When Al₂BAs₃ [I4̄m2] (-1% (110) biaxial strain) is calculated with GGA-PBEsol, the volume is 19 Å³ per atom. When ZnTe (P63mc) is measured, the band gap is 2.3 eV (nanostructure, micro-photoluminescence of single nanowires at room temperature). We ran WC on wurtzite zinc telluride [P6₃mc] (-3.6% biaxial strain in (0001), no Poisson relaxation) and found that its theoretical band gap is 1.4 eV. When InAl₃Sb₄ [P4̄3m] is calculated with PET-OMAD-S (machine-learned potential), the longitudinal speed of sound in a polycrystal is 4.235 km/s, the transverse speed of sound in a polycrystal is 2.378 km/s and the elastic Debye temperature is 252.6 K. We ran PBE0 on AlBPSb [P3m1] (uniaxial [0001] strain of +2.4%) and found that its theoretical smallest direct gap is 2.837 eV. When half-Heusler CoNbSb is calculated with PET-OMAD-S (machine-learned potential) (remark: without LO-TO splitting), the highest zone-center phonon frequency is 223 cm⁻¹. Experimentally, KCl (Fm-3m) has a volume of 30.94 Å³/atom (diffraction). We ran GGA-PBEsol on rock-salt potassium chloride [Fm3̄m] and found that its volume is 30 Å³ per atom. We ran DFT-LDA on Al₄PSb₃ [R3m] (remark: doubtful: it includes the strain energy of another functional's geometry) and found that its formation energy is -0.2 eV per atom. We ran PET-OMAD-S (machine-learned potential) on YTlSe₂ [I4/mcm] and found that its formation energy is -1.1 eV per atom. In experiments on SiC (α, P63mc), the shear modulus is 191 GPa (ceramic, extrapolated to zero porosity). In experiments on SiC (α, hexagonal, P63mc), the Young's modulus is 480 GPa. When 2H-silicon carbide is calculated with GGA-PBEsol, the shear modulus (Hill average) is 184.7 GPa, the Young's modulus (Hill average) is 434.2 GPa, the elastic constant C11 is 504.3 GPa, the elastic constant C12 is 111.0 GPa and the elastic constant C13 is 57.41 GPa. We ran GGA-PBEsol on antifluorite sodium sulfide (+1% (001) biaxial strain) and found that its shear modulus (Hill average) is 18.05 GPa, its Young's modulus (Hill average) is 44.57 GPa, its energy relative to the unstrained cell is 0.692 meV/atom, its mean in-plane stress, positive in tension is 0.610 GPa and its Poisson's ratio (Hill average) is 0.235. When Be (P63/mmc) is measured, a = 2.286, c = 3.584 Å (c.p.h., powder, 297 K, X-ray diffraction) and the density is 1.85 g/cm³ (HCP, 298 K). When beryllium (Be) [P6₃/mmc] is calculated with GGA-PBEsol, the lattice constant a is 2.261 Å, the lattice constant c is 3.551 Å, the density is 1.903 g/cm³ and the mean distance to the nearest neighbour is 2.204 Å. Measurements on ZrN (Fm-3m) at ambient pressure find an electron–phonon coupling constant of 0.67. When rock-salt zirconium nitride [Fm3̄m] (at 2.5 GPa) is calculated with GGA-PBEsol, the electron-phonon coupling constant λ is 0.677 and the electrons' mean free path at 300 K is 6.308 nm. In experiments on PbBa (Cmcm), a = 5.29, b = 12.6, c = 4.78 Å (on the paper's own axes). When CrB-type PbBa is calculated with GGA-PBEsol, the density is 7.159 g/cm³, the mean distance to the nearest neighbour is 3.368 Å, the lattice constant a is 5.296 Å, the lattice constant b is 12.63 Å, the lattice constant c is 4.778 Å and the mean distance from the Pb site to its 2 nearest neighbours is 3.101 Å. We ran GGA-PBEsol on AgCuIrRu [P4mm] and found that its elastic constant C33 is 254.9 GPa, its elastic constant C44 is 113.7 GPa, its Drude plasma energy (mean over directions) is 5.040 eV, its Drude plasma energy (in the basal plane) is 5.471 eV, its Drude plasma energy (along c) is 4.044 eV and its resistivity times mean free path, ρλ (mean over directions) is 9.861 10⁻¹⁶ Ω m². Measurements on BaF2 (Fm-3m) find a band gap of 10.6 eV. When cubic BaF2 [Fm-3m] is calculated with HSE06@PBE, the theoretical band gap is 9.0 eV. When w-BN [P63mc] (-1% biaxial strain in the (10-10) plane) is calculated with PET-OMat-S (machine-learned potential), the energy relative to the unstrained cell is 3.756 meV/atom and the mean in-plane stress, positive in tension is -10.35 GPa. When ScAl2N3 [I-4m2] (-1.5% uniaxial strain along [110]) is calculated with GGA-PBEsol, the mean transverse strain is 0.595 %. When Al₃RhRu₂ [P3̄m1] is calculated with GGA-PBEsol, the formation energy is -0.8 eV per atom. We ran GGA-PBEsol on WRuN [P4/nmm] and found that its volume is 11 Å³ per atom. Measurements on unstrained NaBr (Fm-3m) find a volume of 26.65 Å³/atom (305 K, diffraction). We ran r²SCAN on rock-salt sodium bromide (uniaxial [001] strain of -2%) and found that its volume is 26 Å³ per atom. When SnAuAg [R3m] (at the lattice parameters of AgInSn) is calculated with GGA-PBE, the density of states within about 0.2 eV of the Fermi level is 0.337 states/eV per atom and the mean Fermi velocity is 8.074 10⁵ m/s. When Ti₂HfC₃ [P3̄m1] is calculated with SevenNet-0 (machine-learned potential), the volume is 11 Å³ per atom. In the lab, MgY (Pm-3m) shows a shear modulus of 26.8 GPa (Voigt average from measured stiffnesses), a C11 of 53.3 GPa and a C12 of 36.4 GPa. We ran GGA-PBEsol on CsCl-type MgY and found that its density of states within about 0.2 eV of the Fermi level is 1.239 states/eV per atom, its mean Fermi velocity is 2.919 10⁵ m/s, its shear modulus (Hill average) is 21.51 GPa, its Young's modulus (Hill average) is 55.39 GPa, its elastic constant C11 is 54.29 GPa and its elastic constant C12 is 38.08 GPa. We ran PET-OMAD-S (machine-learned potential) on VTaHfC₂ [R3m] (remark: without LO-TO splitting) and found that its highest zone-center phonon frequency is 666 cm⁻¹. When AlGaO₃ [R3m] (+1% biaxial strain in (0001), no Poisson relaxation) is calculated with DFT-LDA (remark: doubtful: it relaxed to a cell whose proportions differ from the given one's by over 8%), the mean electron effective mass is 0.30 electron masses. We ran GGA-PBE on PtCu₂W [P4/mmm] and found that its formation energy is 0.3 eV per atom. We ran GGA-PBEsol on BeBa₂N₂ [I4/mmm] and found that its volume is 20 Å³ per atom. When TaN [P-62m] (at 3 GPa) is calculated with GGA-PBE, the density of states within about 0.2 eV of the Fermi level is 0.090 states/eV per atom. In experiments on Mg2Sn (Fm-3m), the bulk modulus is 41.3 GPa (Voigt average from measured stiffnesses). We ran GGA-PBEsol on antifluorite magnesium stannide and found that its bulk modulus is 44 GPa. We ran HSE06@PBE on PbCdS₂ [P4̄m2] and found that its theoretical band gap is 1.8 eV. When AuCu3-type ScIn3 [Pm-3m] is calculated with GGA-PBE, the lowest optical phonon at the zone centre (negative if imaginary) is 85.66 cm⁻¹. Measurements on Sn (β-Sn, I41/amd) find a highest zone-centre phonon of 126.6 cm⁻¹ (Γ5 mode, zero-pressure value of fit to pressure data, Raman spectroscopy). We ran GGA-PBEsol on β-tin (at 3 GPa) (remark: without LO-TO splitting) and found that its highest zone-center phonon frequency is 146 cm⁻¹.